DFT results

Ag$_{2}$LaAl in #166 by GGA-PBEsol -> incompressibility 69 GPa
HgCdBeS$_{3}$ in #8 by PET-OMAD-S+D3(BJ) (machine-learned potential) -> incompressibility 73 GPa
Pd$_{3}$V in #221 by SevenNet-0 (machine-learned potential) (remark: not the ground state) -> incompressibility 159 GPa; vs experiment: Pd3V (I4/mmm): bulk modulus = 180.3 GPa (ultrasonic sound velocities at 10 MHz)
B3 magnesium monoxide by GGA-PBEsol -> incompressibility 122 GPa; vs experiment: MgO (magnesiowustite): bulk modulus = 160 GPa (isothermal)
CrSnS2 in R-3m by MACE-MPA-0 (machine-learned potential) (remark: not the ground state) -> incompressibility 52 GPa
Y4SnN2S in P-6m2 by GGA-PBEsol -> incompressibility 112 GPa
Hg$_{4}$S$_{2}$SeTe in #115 by PET-MAD-S 1.6 (machine-learned potential) -> incompressibility 48 GPa
ScAg$_{2}$NaCl$_{6}$ in #146 by GGA-PBEsol -> incompressibility 34 GPa